Rh2ZnPdBi8 (No. 69)
functional: GGA-PBEsol
density of states within about 0.4 eV of the Fermi level: 0.393 states/eV per atom

LaAlCl6 (No. 5)
functional: GGA-PBEsol
remark: doubtful
mean electron mass: 4.01 m_e

Ti2Co3NiSiGe3 (No. 1), under uniaxial strain of +1% in the [100] direction
functional: r2SCAN meta-GGA
lattice constant a: 5.231 Å
lattice constant b: 5.176 Å
lattice constant c: 5.629 Å
density: 7.100 g/cm³
mean distance to the nearest neighbour: 2.342 Å
shortest distance from Ti to its first shell of neighbours: 2.787 Å

Mg2CuAs2O8 (No. 2)
functional: r2SCAN meta-GGA
remark: doubtful: it includes the strain energy of another functional's geometry
energy of formation: -1.89 eV/atom

CoNiAg14 (No. 65)
functional: MN15-L
density of states within about 0.4 eV of the Fermi level: 0.366 states/eV per atom
spin polarisation near the Fermi level: 5.87 %
largest spin moment on one atom: 2.225 μB

La2Hf2SiO9 (No. 12)
functional: GW (G0W0 from r2SCAN)
computed smallest direct gap: 6.674 eV

La2Hf2O7 (LHO) (No. 4)
functional: GGA-PBEsol
lowest optical phonon at the zone centre (negative if imaginary): 40.24 cm⁻¹
mean electronic relative permittivity: 4.727
long-wavelength refractive index (mean over directions): 2.174

Y2ZnN (No. 63)
functional: r2SCAN meta-GGA
density: 5.676 g/cm³
mean distance to the nearest neighbour: 2.512 Å
lattice constant a: 3.473 Å
lattice constant b: 18.12 Å
lattice constant c: 4.783 Å
mean distance from the Y site to its first shell of neighbours: 2.516 Å

Ag2MnGeSe4 (No. 121)
functional: GGA-PBEsol
bulk modulus: 57 GPa

YPdAl5 (No. 123)
functional: r2SCAN+D3(BJ)-ATM
energy of formation: -0.55 eV/atom

RbHg2ScTe4 (No. 23), +2.25% [010]/[100] shear strain
functional: HLE16
mean electron mass: 1.17 m_e

Ru3Rh2Co2 (No. 12)
functional: N12
net moment: 0.28 μB/atom

CH3F2NOS (No. 2)
functional: mBEEF
remark: doubtful
hole mass (harmonic mean over directions): 7.387 m_e

C14H12N2S4 (No. 2), pressure: 2 GPa
functional: rVV10
remark: without LO-TO splitting
top optical phonon: 3156 cm-1

Ge2Ga2Te5 (No. 164)
functional: rev-vdW-DF2
energy of formation: -0.14 eV/atom

BaSrCuAsO (P-1)
functional: SevenNet-0+D3(BJ) (machine-learned potential)
shear modulus (Hill average): 22.65 GPa
Young's modulus (Hill average): 57.37 GPa
highest zone-centre vibration of the computed cell: 421.4 cm⁻¹
Poisson's ratio (Hill average): 0.267
longitudinal speed of sound in a polycrystal: 3.564 km/s
transverse speed of sound in a polycrystal: 2.010 km/s

Ba4Au2SbP (No. 10)
functional: DFT-LDA
computed smallest direct gap: 0.332 eV

BAl2Sb2As (P3m1)
functional: r2SCAN meta-GGA
elastic constant C44: 30.07 GPa
Poisson's ratio (Hill average): 0.308
Vickers hardness (empirical estimate): 4.187 GPa
longitudinal speed of sound in a polycrystal: 4.778 km/s
transverse speed of sound in a polycrystal: 2.518 km/s
elastic Debye temperature: 289.6 K

In3Ga3P2As4 (No. 156), (11-20)-plane biaxial strain: +0.8%
functional: GGA-PBEsol
energy relative to the unstrained cell: 1.005 meV/atom
mean in-plane stress, positive in tension: 0.953 GPa

NaSmSe2 (R-3m)
functional: r2SCAN+SOC
net moment: 1.25 μB/atom

MgMn7S4Se4 (No. 156)
functional: PBEsol+DMFT
remark: not the ground state
largest lasting moment of a d shell in the paramagnet: 4.815 μB
largest instantaneous moment of a d shell: 4.834 μB

CdMg4S3Te2 (No. 44)
functional: PET-OMAD-S (machine-learned potential)
volume: 26.7 Å³/atom

Sn2Se (No. 194)
functional: AM05
volume: 25.6 Å³/atom

Pt4AuNi5 (No. 123), FM
functional: rMS-RPBEl
computed band gap: 0.00 eV

KAuF4 (P4/mmm)
functional: r2SCAN meta-GGA
volume: 19.1 Å³/atom
expt.: KAuF4 (I4/mcm): volume 17.01 Å³/atom (diffraction)

C9H9ClO3 (P21)
functional: MS0
remark: doubtful
mean electron mass: 6.76 m_e

In3Se2S (P3m1), at 3 GPa
functional: HSE06+D3
lattice constant a: 3.901 Å
lattice constant c: 23.95 Å
density: 5.623 g/cm³
mean distance to the nearest neighbour: 2.569 Å
shortest distance from In to its first shell of neighbours: 2.510 Å
longest distance from In to its first shell of neighbours: 2.749 Å

Zn3Pb5Se4Te4 (Cm)
functional: AM05
mean electron mass: 0.53 m_e

VMnGaC (No. 186)
functional: r2SCAN+rVV10
net moment: 0.74 μB/atom

Pt2PdMn3 (No. 156), treated as non-magnetic
functional: GGA-PBEsol
density of states within about 0.4 eV of the Fermi level: 1.441 states/eV per atom

Rb2TiCl5 (No. 123)
functional: SevenNet-l3i5 (machine-learned potential)
volume: 32.6 Å³/atom

thiourea (thiocarbamide) (No. 62), uniaxial [001] strain of +2.4%, laterally clamped
functional: rVV10
computed smallest direct gap: 3.208 eV